When orthorhombic Sc2NiIr in Cmmm is calculated with r²SCAN, the a-axis lattice constant is 6.389 Å, the b-axis length is 6.415 Å, the lattice constant c is 3.157 Å, the ρ_calc is 8.748 g/cm^3, the average nearest-neighbour interatomic distance is 2.759 Å and the average bond length from Ni to its 8 closest atoms is 2.760 Å.
When rhombohedral Sb2GaP3 in R3 (with the lattice vectors of In2GaP3) is calculated with r²SCAN, the mean density of states in a window of roughly ±0.4 eV centred on E_F is 0.407 states/eV per atom.
We ran AM05 on monoclinic VTiCN in P2/m and found that its mean atomic volume is 9.0 Å³/atom.
When trigonal ZrSiC2 in P3m1 (at 5 GPa) is calculated with PET-OMat-S+D3(BJ) (machine-learned potential) (remark: without LO-TO splitting), the ω_max(Γ) is 809 cm-1.
We ran GGA-PBEsol on monoclinic ordered CdPbP1.5Sb0.5 in C2 and found that its heat of formation is 0.13 eV per atom.
We ran r2SCAN+D3(BJ) on cubic Ga2O3 in Ia-3 and found that its mean atomic volume is 9.9 Å³/atom. In the lab, Ga2O3 (C2/m) shows a volume of 10.44 Å³/atom (273 K, diffraction).
We ran AM05 on monoclinic Zr4Bi3AsSe4 in Cm (remark: doubtful: it includes the strain energy of another functional's geometry) and found that its energy of mixing ΔE_mix (reference states: ZrAsSe and ZrBiSe, both in space group Immm) is 9.294 meV/atom.
We ran r²SCAN on trigonal HfZr4WN6 in P3m1 and found that its ρ_calc is 9.672 g/cm^3, its average nearest-neighbour interatomic distance is 2.237 Å, its a-axis lattice constant is 3.111 Å, its lattice constant c is 16.62 Å and its mean bond length between the W site and its 6 nearest neighbours is 2.189 Å.
When rhombohedral ZrSHCl in R3m (uniaxial strain ε = +1.2% along [1-100]) is calculated with DD-r2SCANH, the computed band gap is 3.30 eV.
We ran r2SCAN+D4+SOC on orthorhombic AgSbS3 in Cmcm (remark: doubtful: it includes the strain energy of another functional's geometry) and found that its heat of formation is -0.12 eV per atom.
When rhombohedral ZnGa2Te4 in R-3m is calculated with r2SCAN+D3(BJ), the heat of formation is -0.34 eV per atom.
When tetragonal SiC in P4_2/mnm (+0.8% isotropic strain within the (001) plane) is calculated with r2SCANh, the computed band gap is 3.04 eV. Experiment gives unstrained SiC (4H, P63mc) a band gap of 3.23 eV (300 K).
When CaZrIr2 in P4/mmm (-1.5% biaxial strain in the (001) plane) is calculated with r2SCAN+SOC, the E_strain is 7.404 meV/atom and the half-trace of the in-plane stress tensor (compression negative) is -3.933 GPa.
When tetragonal Y2TaVO8 in I-4m2 is calculated with OFR2, the conduction-band effective mass is 1.55 m_e.
We ran GGA-PBEsol on tetragonal RbGaF4 in P4/mmm and found that its G_VRH is 18.05 GPa, its Young's modulus (Voigt–Reuss–Hill average) is 49.18 GPa, its elastic tensor component C11 is 178.8 GPa, its elastic tensor component C12 is 15.48 GPa and its elastic tensor component C13 is 21.09 GPa.
When Ca3Sn2PbS6 in C2/m is calculated with GGA-PBEsol, the lowest ω_opt(Γ) (< 0 if imaginary) is 55.96 cm-1.